DFT results

Measurements on bulk GeBiSbTe4 (trigonal, R-3m) find a band gap of 0.2 eV. According to HSE06@PBE, a 2D form of GeBiSbTe4 in R3m, #160 (2L) has a calculated smallest direct gap of 0.778 eV.
At the LDA level, a 2D form of InGaSe2 in P3m1, #156 (3L) shows a calculated smallest direct gap of 0.897 eV.
According to PBE+D3(BJ), a 2D form of In4Te2SeS in Pm, #6 (1 monolayer) has a calculated smallest direct gap of 1.470 eV.
In experiments on bulk SiO2 (P42/mnm), the optical gap is 8.75 eV (single crystal, 290 K, optical absorption threshold). According to HSE06, the (100) surface of alpha-cristobalite SiO2 in P41212 (7.5 Å film) has a calculated smallest direct gap of 7.580 eV.